DFT results

Measurements on Mn2RuGa (C1b, F-43m) find a saturation moment per atom of 0.1 μB (cubic film). We ran TM on the Mn-Ru-Ga compound Mn2RuGa (P4/mmm) (at 4 GPa) and found that its net magnetization is 0.00 μB/atom.
When LaIrNbO6 (P-31c) is calculated with r2SCAN meta-GGA, the net magnetization is 0.11 μB/atom.
When Ni3In (Pm-3m) is calculated with DFT (PBEsol), the net magnetization is 0.17 μB/atom.
We ran r2SCAN meta-GGA on the Pt-Co-Al compound Pt4Co4Al (I4/mmm) and found that its net magnetization is 0.96 μB/atom.
We ran LDA+U on MnBaCO3F2 (P63/m) (spins alternating (0001) planes) and found that its net magnetization is 0.00 μB/atom.
We ran r2SCAN+rVV10 on HfVS3Te (P3m1) and found that its net magnetization is 0.21 μB/atom.
When the V-Fe-Cu compound VFeCu4 (Cmmm) is calculated with r2SCAN meta-GGA (remark: doubtful), the net magnetization is 0.00 μB/atom.
When CuZrF6 (P2/c) is calculated with DFT (PBEsol), the net magnetization is 0.12 μB/atom.
We ran HSE06 hybrid DFT on cesium rubidium chromium fluoride (Cs2RbCrF6) (Fm-3m) and found that its net magnetization is 0.30 μB/atom.
When the Fe-Cu-Pd-Ni compound Fe6Cu3PdNi2 (P4/mmm) (-2.25% biaxial strain in the (001) plane, other dimensions held) is calculated with HSE06 hybrid DFT, the net magnetization is 1.64 μB/atom.
We ran DFT (PBEsol) on plutonium cobalt silicide (PuCo2Si2) (Fmmm) (+2.25% uniaxial strain along [100], other dimensions held) and found that its net magnetization is 0.00 μB/atom.
When titanium chromium nitride (Ti2CrN3) (I4/mmm) (-1.5% biaxial strain in the (001) plane) is calculated with DFT (PBEsol), the net magnetization is 0.31 μB/atom.
We ran LDA (VWN) on Cr3Ge (Fm-3m) and found that its net magnetization is 0.14 μB/atom.
We ran DFT (PBEsol) on strontium praseodymium scandium oxide (SrPr2Sc2O7) (I4/mmm) and found that its net magnetization is 0.33 μB/atom.
When the U-Sn compound USn (R-3m) (+1.6% uniaxial strain along [0001]) is calculated with PBEsol+SOC, the net magnetization is 0.91 μB/atom.
We ran vdW-DF2 on the Mn-Pd-Al compound Mn2Pd3Al (P4mm) (spins ferromagnetic) and found that its net magnetization is 1.31 μB/atom.
When the Mg-Ce-Pt-Cu compound Mg4Ce2PtCu (Amm2) is calculated with r2SCAN meta-GGA, the net magnetization is 0.29 μB/atom.
We ran DFT (PBEsol) on CoNa5SeO2 (P4/mmm) and found that its net magnetization is 0.22 μB/atom.
When MgV2O5 (Cmcm) (+3.38% shear strain between [001] and [100]) is calculated with r2SCAN meta-GGA, the net magnetization is 0.25 μB/atom.
In experiments on Fe (Im-3m), the saturation moment per atom is 2.2 μB (bcc). We ran SCAN on bcc Fe (Im-3m) and found that its net magnetization is 2.57 μB/atom.
We ran PBEsol+SOC on scandium iron carbide (ScFeC2) (Amm2) and found that its net magnetization is 0.21 μB/atom.
We ran rVV10 on the Mn-Fe-Ni compound Mn3FeNi4 (P4/mmm) and found that its net magnetization is 2.05 μB/atom.
We ran DFT (PBEsol) on rubidium praseodymium selenide (RbPrSe2) (R-3m) (at 0.5 GPa) and found that its net magnetization is 0.50 μB/atom.
When WFeS2Se2 (C2/m) is calculated with HSE06 hybrid DFT, the net magnetization is 0.64 μB/atom.